Calculated properties

[PBEsol] ordered Cd0.375Zn0.625 in Pmm2, 6 GPa: a-axis length = 2.818 Å, unit-cell edge length b = 8.942 Å, c = 4.950 Å, density ρ = 8.841 g cm⁻³, nearest-neighbor distance averaged over all atoms = 2.719 Å, min. Cd–1NN distance = 2.734 Å
[PBEsol] ordered Ge0.5SiSn0.5C in P3m1, biaxially strained by +1.2% in the (0001) plane: a-axis length = 3.530 Å, c = 8.701 Å, density ρ = 4.801 g cm⁻³, nearest-neighbor distance averaged over all atoms = 1.997 Å, min. Si–1NN distance = 1.863 Å, distance from silicon to the furthest atom in its first coordination sphere = 2.111 Å
[r2SCAN] sodium disilicate in Ccc2, biaxially strained by -0.5% in the (001) plane: a-axis length = 6.367 Å, unit-cell edge length b = 15.48 Å, c = 4.958 Å, density ρ = 2.475 g cm⁻³, nearest-neighbor distance averaged over all atoms = 1.755 Å, min. O–1NN distance = 1.584 Å; vs observed: unstrained Na2Si2O5 (monoclinic, P21/c): density = 2.6 g/cm³
[PBEsol] GePb5 in I-4m2, 1 GPa: a-axis length = 4.666 Å, c = 20.27 Å, density ρ = 8.343 g cm⁻³, nearest-neighbor distance averaged over all atoms = 2.851 Å, average Pb-site bond length (4 nearest neighbors) = 2.907 Å
[PBEsol] RuIr in P-6m2: a-axis length = 2.706 Å, c = 4.318 Å, density ρ = 17.79 g cm⁻³, nearest-neighbor distance averaged over all atoms = 2.665 Å
[PBE+U] Fe2AgF7 in C2/c: a-axis length = 19.70 Å, unit-cell edge length b = 5.205 Å, c = 5.537 Å, lattice angle β of the conventional cell = 94.80 °
[PBE] aluminum niobate in Cmmm: a-axis length = 6.432 Å, unit-cell edge length b = 6.585 Å, c = 2.995 Å, density ρ = 4.814 g cm⁻³, nearest-neighbor distance averaged over all atoms = 1.959 Å, min. O–1NN distance = 1.941 Å
[PBEsol] Cu2AgPd in P4/mmm, biaxially strained by -0.75% in the (001) plane: a-axis length = 3.904 Å, c = 3.530 Å, density ρ = 10.54 g cm⁻³, nearest-neighbor distance averaged over all atoms = 2.632 Å, min. Cu–1NN distance = 2.632 Å, distance from copper to the furthest atom in its first coordination sphere = 2.761 Å
[PBEsol] CoPtO2 in R-3m: a-axis length = 2.808 Å, c = 17.74 Å, density ρ = 11.76 g cm⁻³, nearest-neighbor distance averaged over all atoms = 1.913 Å; vs observed: a = 2.82, c = 17.8 Å (delafossite)
[LDA] RhFe3N in Pm-3m, biaxially strained by -1.6% in the (111) plane: a-axis length = 3.690 Å, density ρ = 9.409 g cm⁻³, nearest-neighbor distance averaged over all atoms = 1.993 Å, min. Rh–1NN distance = 2.583 Å, distance from rhodium to the furthest atom in its first coordination sphere = 2.634 Å, perpendicular strain ε_⊥ along the (111) normal = 1.286 %
[PBE] MoSeTe, sheet: a-axis length = 3.432 Å, nearest-neighbor distance averaged over all atoms = 2.611 Å, z_max − z_min of the atomic positions = 3.478 Å
[PBEsol] ordered Sn0.5Ge0.5 in Imm2, biaxially strained by -1.2% in the (100) plane: a-axis length = 4.361 Å, unit-cell edge length b = 4.272 Å, c = 30.28 Å, density ρ = 5.633 g cm⁻³, nearest-neighbor distance averaged over all atoms = 2.598 Å, min. Ge–1NN distance = 2.516 Å